α-niobium(IV) oxide, -0.5% (001) biaxial strain by vdW-DF3-opt1 => calculated smallest direct gap 0.577 eV
SrPbSn2O6 in I-42m, +3% (100) biaxial strain by HSE06 hybrid DFT => calculated smallest direct gap 3.224 eV, median energy of the optical transitions 8.663 eV, mean in-plane stress, positive in tension 8.102 GPa
TeSe2 in P41212 by HSE06+D3(BJ) => calculated smallest direct gap 1.371 eV
LaScO3 (lanthanum scandium oxide) in Imma by B1WC => calculated smallest direct gap 5.412 eV; vs experiment: LaScO3 (Pnma): band gap = 6.0 eV (onset of optical conductivity)
CTe2 in Pbcn by PBEsol+D3(BJ) => calculated smallest direct gap 1.035 eV
Ag2ZnGa2S5 in Cm, -0.5% (001) biaxial strain by TASK => calculated smallest direct gap 1.778 eV
CsK2TlCl4 in P2/m by HSE06 hybrid DFT => calculated smallest direct gap 5.010 eV, median energy of the optical transitions 10.03 eV
C8H20Cu2I2N4S4 in P-1, pressurized to 0.5 GPa by DFT-LDA => calculated smallest direct gap 2.022 eV
Cs2Rb2Ag2PAs in Pm by HSE06 hybrid DFT => calculated smallest direct gap 1.729 eV
SnS2 (tin(IV) sulfide) in Fd-3m, pressurized to 1 GPa by B1WC => calculated smallest direct gap 2.280 eV; vs experiment: SnS2 (P-3m1) at ambient pressure: smallest direct gap = 2.88 eV (optical measurement)
C6H8N2 in P21/c, pressurized to 6 GPa by DFT-LDA => calculated smallest direct gap 2.111 eV
InGa7Te3Se5 in P3m1, +1.5% (0001) biaxial strain by r²SCAN+rVV10 => calculated smallest direct gap 0.513 eV
C12H6N2O2S in P21/c by PBE0 => calculated smallest direct gap 4.086 eV
Cs2CaZn2S4 in C2/m, +2% [010] uniaxial strain, lateral dimensions fixed by DSH+SOC => calculated smallest direct gap 4.460 eV
N (elemental nitrogen) in C2/c, pressurized to 4 GPa by HSE06+D3 => calculated smallest direct gap 9.204 eV, hole mass (harmonic mean over directions) 3.320 m_e; vs experiment: N2 (Pa-3): optical gap = 8.5 eV (film, 6 K, VUV absorption)
BaAsTe2F in C2/m by r²SCAN+D3(BJ) => calculated smallest direct gap 0.362 eV